First-principles data

| Formula | Symmetry | Case | Functional | Remark | Result | measured |
|---|---|---|---|---|---|---|
| NaLi3Au4Br8 | R-3m | - | r2SCANh | - | theoretical electronic band gap 3.86 eV | - |
| triclinic C18H16N4O2 | P-1 | external pressure of 4 GPa | DFT-LDA | - | average electron effective mass 4.47 mₑ | - |
| hexagonal SeS2 | P6_3/mmc | - | rev-vdW-DF2 | - | E_form 0.40 eV per atom | - |
| orthorhombic SrPdNiSi5 | Imm2 | - | PET-OMat-S (machine-learned potential) | - | volume 16.9 Å^3/atom | - |
| orthorhombic CdAlF5 | Immm | - | SCAN | doubtful: it includes the strain energy of another functional's geometry | E_form -3.26 eV per atom | - |
| Ni2BrCl3 | P1 | P1 order with 36% unlike pairs | rVV10 | doubtful: it relaxed to a cell whose proportions differ from the given one's by over 8% | volume 21.6 Å^3/atom | - |
| Nb8Ni | I4/mmm | - | GFN1-xTB (tight binding) | - | volume 18.7 Å^3/atom | - |
| cubic Xe | Im-3m | external pressure of 0.5 GPa | QSGW | - | lowest photon energy hν with α ≥ 10 μm⁻¹ 10.49 eV; power reflection coefficient at 589 nm 3.805 %; real refractive index (589 nm) 1.485; Im(ñ) at 589 nm 0.000; real refractive index (193 nm) 1.581; Im(ñ) at 193 nm 0.000 | Xe (solid, Fm-3m) at ambient pressure: refractive index 1.485 (at 589 nm, 80 K) |
| monoclinic Sb2STe2 | P2/m | +2% uniaxial strain parallel to [010] | r2SCAN+D3(BJ) | - | lowest photon energy hν with α ≥ 10 μm⁻¹ 0.945 eV; power reflection coefficient at 589 nm 62.73 %; real refractive index (589 nm) 5.176; Im(ñ) at 589 nm 4.173; real refractive index (193 nm) 0.972; Im(ñ) at 193 nm 1.480 | - |
| orthorhombic benzene (C6H6) | - | +2.25% biaxial strain in (010), no Poisson relaxation | MN12-SX | - | theoretical electronic band gap 5.27 eV | unstrained C6H6 (Pbca): band gap 7.6 eV (lower end of the quoted range of measured gaps) |
| rhombohedral Pt3Ni4 | R3 | - | PET-OMat-S (machine-learned potential) | - | elastic constant C44 62.53 GPa; polycrystalline Poisson's ratio ν (Hill average) 0.343; polycrystalline P-wave velocity 4.556 km s⁻¹; transverse elastic wave velocity in the polycrystal 2.228 km s⁻¹; Debye temperature from elastic constants 316.5 K | - |
| monoclinic ordered CsAl0.5Ga0.5S2 | C2 | - | HSE06+BSE | - | Eb (lowest direct exciton) 0.912 eV; BSE refractive index at 589 nm 2.055 | - |